Task: estimate the r2SCAN meta-GGA result for MnCo5Pt6 (P2/m).
Answer: magnetization 1.18 T and spin polarization at the Fermi level -50 %

Task: estimate the r2SCAN meta-GGA result for the Rh-Pd compound RhPd₅ (P4/mmm).
Answer: magnetization 0.45 T and spin polarization at the Fermi level -60 %

Q: What does r2SCAN meta-GGA give for the Ni-Rh-Pt compound NiRhPt₂ (Cmmm)?
A: The magnetization is 0.36 T and the spin polarization at the Fermi level is -19 %.

Task: estimate the r2SCAN meta-GGA result for Eu₂Co₄GeSi₃ (P4mm).
Answer: magnetization 0.005 T and spin polarization at the Fermi level -1 %

Task: estimate the r2SCAN+U result for YbPuGe2O7 (C2).
Answer: magnetization 0.30 T and spin polarization at the Fermi level 100 %

Task: estimate the r2SCAN meta-GGA result for the Co-Rh compound Co₄Rh (I4/m).
Answer: magnetization 1.72 T and spin polarization at the Fermi level -63 %

Q: What does r2SCAN meta-GGA give for the Ca-Rh-Sn compound Ca₆Rh₂Sn (Immm)?
A: The magnetization is 0.060 T and the spin polarization at the Fermi level is -49 %.

Q: What does r2SCAN meta-GGA give for YNi4Pd8 (I4/mmm)?
A: The magnetization is 0.30 T and the spin polarization at the Fermi level is -68 %.

Q: What does r2SCAN meta-GGA give for barium hafnium iridium oxide (Ba₂HfIrO₆) (Fm3̄m)?
A: The magnetization is 0.085 T and the spin polarization at the Fermi level is -100 %.

Task: estimate the r2SCAN+rVV10 result for RbPa2Br8 (P-1).
Answer: magnetization 0.090 T

Q: What does r2SCAN+rVV10 give for thallium lead uranium selenide (Tl₃PbU₃Se₈) (R3̄m)?
A: The magnetization is 0.17 T and the spin polarization at the Fermi level is 100 %.

Q: What does r2SCAN meta-GGA give for Fe6Rh5Ir (Immm)?
A: The magnetization is 1.92 T and the spin polarization at the Fermi level is -82 %.

Task: estimate the r2SCAN+U result for Ag₂Mn₂Fe(PO₄)₃ (C2).
Answer: magnetization 0.25 T

Task: estimate the r2SCAN meta-GGA result for the Mn-Cu-Al compound MnCu₅Al₆ (Immm).
Answer: magnetization 0.16 T and spin polarization at the Fermi level -20 %

Task: estimate the r2SCAN+U result for gallium uranium chloride (Ga₂UCl₆) (P2₁/c).
Answer: magnetization 0.083 T

In the lab, Fe2CoGe (F-43m) shows a saturation moment per atom of 1.35 μB (polycrystal, 5 K, SQUID magnetometry at 5 T).
Q: What does r2SCAN meta-GGA give for iron cobalt germanide (Fe₂CoGe) (P4/mmm)?
A: The magnetization is 1.73 T and the spin polarization at the Fermi level is -45 %.

Q: What does r2SCAN meta-GGA give for inverse Heusler Mn₂NiAl?
A: The magnetization is 0.14 T and the spin polarization at the Fermi level is -10 %.

Task: estimate the r2SCAN+U result for MnCrTeO₆ (C2/c).
Answer: magnetization 0.85 T

Task: estimate the r2SCAN meta-GGA result for the Ti-V-Sn compound TiV₅Sn₂ (P4̄m2).
Answer: magnetization 0.076 T and spin polarization at the Fermi level -58 %

Task: estimate the r2SCAN+U result for Zn₂CrSbO₆ (P2₁/m).
Answer: magnetization 0.34 T

Task: estimate the r2SCAN meta-GGA result for the Fe-Pd-Pt compound Fe₃PdPt₁₂ (P4/mmm).
Answer: magnetization 0.74 T and spin polarization at the Fermi level -4 %

Q: What does r2SCAN+rVV10 give for K3GdAs2S8 (C2/c)?
A: The magnetization is 0.22 T.

Task: estimate the r2SCAN meta-GGA result for Ca6PN2 (C2/m).
Answer: magnetization 0.053 T and spin polarization at the Fermi level 26 %

Q: What does r2SCAN meta-GGA give for Ag3TeF8 (C222)?
A: The magnetization is 0.052 T and the spin polarization at the Fermi level is -96 %.

Task: estimate the r2SCAN meta-GGA result for the Ta-Fe-Pd compound TaFe₂Pd₈ (C2/m).
Answer: magnetization 0.55 T and spin polarization at the Fermi level -13 %

Task: estimate the r2SCAN meta-GGA result for iron cobalt silicide (FeCoSi) (P6̄2m).
Answer: magnetization 1.06 T and spin polarization at the Fermi level -48 %

Q: What does r2SCAN+U give for Tl₂Fe(SO₄)₂·6H₂O Tutton salt?
A: The magnetization is 0.14 T.

Q: What does r2SCAN meta-GGA give for zirconium titanium palladium nitride (Zr₂TiPdN) (P4/mmm)?
A: The magnetization is 0.12 T and the spin polarization at the Fermi level is -6 %.

Task: estimate the r2SCAN meta-GGA result for iron gallium silicide (Fe₁₄GaSi) (P4/mmm).
Answer: magnetization 2.25 T and spin polarization at the Fermi level -37 %

Q: What does r2SCAN meta-GGA give for Fe4Pd7Pt (P-1)?
A: The magnetization is 1.07 T and the spin polarization at the Fermi level is -61 %.

Q: What does r2SCAN meta-GGA give for Ti₂MnCoIr₂Al₂ (P4̄m2)?
A: The magnetization is 0.18 T and the spin polarization at the Fermi level is -33 %.

Task: estimate the r2SCAN+U result for Ni₃Sb(PO₄)₄ (Pm).
Answer: magnetization 0.22 T and spin polarization at the Fermi level 100 %